indium sulfide (InS) (space group Pnnm), (001) biaxial strain, ε_∥ = +1%, ε_⊥ = 0; DFT (PBEsol) (remark: without LO-TO splitting); highest-frequency Γ mode without LO–TO splitting 314 cm⁻¹ [measured: unstrained InS (Pnnm): highest zone-centre phonon = 317.6 cm⁻¹ (single crystal, 300 K, Raman scattering)]
intermetallic Ti6PtAl (space group Pm-3); AM05; electronic DOS in a window of about ±0.2 eV centered on the Fermi energy 1.438 states/eV per atom
strontium indium bismuth oxide (Sr2InBiO6) (space group C2/m); hybrid DFT (HSE06); calculated smallest valence-to-conduction band gap at the same k-point 1.978 eV
CsK3H4 (space group I4/mmm), at 1.5 GPa; hybrid DFT (HSE06); calculated smallest valence-to-conduction band gap at the same k-point 3.420 eV
Hf2WS3Se3 (space group P3m1); r²SCAN+rVV10; arithmetic mean of the Voigt and Reuss shear moduli 29.16 GPa; polycrystalline Young's modulus (Hill) 70.37 GPa; stiffness matrix element C11 143.2 GPa; stiffness matrix element C12 29.07 GPa; stiffness matrix element C13 10.22 GPa; stiffness matrix element C33 41.88 GPa
Ga2Cu2S3Te (space group P3m1); r²SCAN+D3(BJ); density 4.913 g/cm^3; average nearest-neighbor distance ⟨d_NN⟩ 2.358 Å; cell length a 3.890 Å; c-axis length 12.65 Å; average Cu-site bond length (4 nearest neighbors) 2.283 Å
intermetallic Y3Rh2In (space group P4/mmm); optB88-vdW; electronic DOS in a window of about ±0.2 eV centered on the Fermi energy 0.519 states/eV per atom
intermetallic CaAgIn (space group I4/mmm); WC; electronic DOS in a window of about ±0.2 eV centered on the Fermi energy 0.404 states/eV per atom
indium telluride (In2Te5) (space group I4/m); HLE16; calculated energy band gap 1.55 eV
Mg2BaSeS2 (space group Immm), [001] axis strained uniaxially by -3%; DFT (r2SCAN); longest center-to-vertex distance in the S coordination polyhedron 2.659 Å; mean transverse normal strain 0.800 %
AgB (space group R-3m); DFT (PBEsol); atomic volume 11.9 A^3/atom
indium gallium antimonide (In5GaSb6) (space group C222); DFT (r2SCAN); frequency of the lowest Γ-point optical mode (negative values denote imaginary frequencies) 41.12 cm⁻¹; mean phonon thermal conductivity κ_ph at a temperature of 300 K 11.12 W m⁻¹ K⁻¹; direction-averaged lattice contribution to the thermal conductivity at 300 K with every element isotopically pure 11.17 W m⁻¹ K⁻¹
barium ruthenium copper germanide (BaRuCuGe2) (space group I-4m2); DFT (r2SCAN); electronic DOS in a window of about ±0.2 eV centered on the Fermi energy 0.554 states/eV per atom; unscreened plasma energy averaged over polarisation directions 3.420 eV; Drude plasma frequency for light polarized in the basal plane 4.060 eV; unscreened plasma frequency along c 1.452 eV; ρ_0λ averaged over transport directions 19.74 10⁻¹⁶ Ω m²; bulk resistivity × MFP, basal plane 14.08 10⁻¹⁶ Ω m²
Hg2STe (space group P3m1); PET-OMAD-S (machine-learned potential); atomic volume 29.8 A^3/atom
AlHgSBr (space group P3m1); HSE06+D3; calculated energy band gap 2.08 eV
barium beryllium phosphide (BaBe2P2) (space group I4/mmm); DFT (r2SCAN); frequency of the lowest Γ-point optical mode (negative values denote imaginary frequencies) 106.2 cm⁻¹
Si5C (space group P-6m2); GFN1-xTB (tight binding); frequency of the lowest Γ-point optical mode (negative values denote imaginary frequencies) 58.37 cm⁻¹
Lu2AgSn (space group Fm-3m); r²SCAN-L; atomic volume 23.7 A^3/atom
InGa4As5 (space group I-4m2); r²SCAN+D4 (remark: without LO-TO splitting); highest-frequency Γ mode without LO–TO splitting 277 cm⁻¹
intermetallic TiIn (space group P4/mmm); PBEsol+SOC; electronic DOS in a window of about ±0.2 eV centered on the Fermi energy 0.830 states/eV per atom
Si2S3O (space group C2), (010) biaxial strain, ε_∥ = +3%, ε_⊥ = 0; DFT (r2SCAN); frequency of the lowest Γ-point optical mode (negative values denote imaginary frequencies) 98.11 cm⁻¹
Tl2KRbBrCl3 (space group Pm); DFT-LDA (remark: doubtful); directionally averaged hole effective mass (harmonic mean) 1.322 m_e
Ga2AlCd3Sb3Te3 (space group Cm); DFT (PBEsol); calculated energy band gap 0.26 eV
RbSr2TlI6 (space group R3); DFT (PBEsol); enthalpy of formation -1.61 eV/atom
strontium thorium fluoride (SrThF6) (space group Fm-3m); r²SCAN+D3(BJ); m_e* 0.67 m_e
intermetallic Ti4WRu (space group P4/mmm); DFT (PBEsol); enthalpy of formation -0.22 eV/atom
cesium lithium hydride (Cs2Li3H5) (space group C2/m); hybrid DFT (HSE06); calculated energy band gap 3.81 eV
NaSrP (space group P-62m); DFT (r2SCAN); directionally averaged hole effective mass (harmonic mean) 0.368 m_e
AlB2N3 (space group Imm2), P = 2 GPa; hybrid DFT (HSE06); calculated energy band gap 4.48 eV
Zn5SeS3Te (space group Cm); DFT (PBEsol); atomic volume 21.4 A^3/atom
Ag2AsS3 (space group Imm2), (100) biaxial strain, ε_∥ = -4.5%, ε_⊥ = 0; DFT (r2SCAN) (remark: without LO-TO splitting); highest-frequency Γ mode without LO–TO splitting 397 cm⁻¹
AlSiP (space group R3m), +2.25% biaxial strain in the (11-20) plane; PET-MAD-S 1.6 (machine-learned potential); strain energy per atom 11.21 meV/atom; average in-plane stress (σ_xx + σ_yy)/2 (tensile > 0) 3.804 GPa